## MgCu2 [Fd-3m]
DFT-PBEsol results
enthalpy of formation: -0.13 eV per atom
experimental value: formation enthalpy -35.1 kJ/mol (cubic, 298 K)

## Nb$_5$MoB$_{12}$ [No. 47]
DFT-r2SCAN results
remark: the magnetic order is undecided
net magnetic moment μ: 0.02 μB per atom

## LiNi$_2$Be [No. 225], (2 1 0) surface, no spin
DFT-PBEsol results
work function φ: 3.55 eV

## Th$_3$N$_2$ [No. 164]
DFT-r2SCAN results
enthalpy of formation: -1.32 eV per atom

## LiMgScTeSe2 [R3m]
DFT-r2SCAN results
calculated band-gap energy: 1.16 eV

## Cs$_2$Lu$_4$Ga$_4$Hf$_4$O$_{21}$ [No. 143]
r2SCANh results
high-frequency dielectric constant: 3.15
min. optical phonon freq. (Γ point): 10 1/cm
highest Γ-point phonon frequency including LO–TO splitting: 718 1/cm

## V$_2$WO$_8$ [No. 19]
r2SCAN+U results
net magnetic moment μ: 0.00 μB per atom

## MgO (magnesium monoxide) [No. 225]
r2SCAN+rVV10 results
cell volume per atom: 9.2 Å³ per atom
experimental value: volume 9.28 Å³/atom (77 K, diffraction)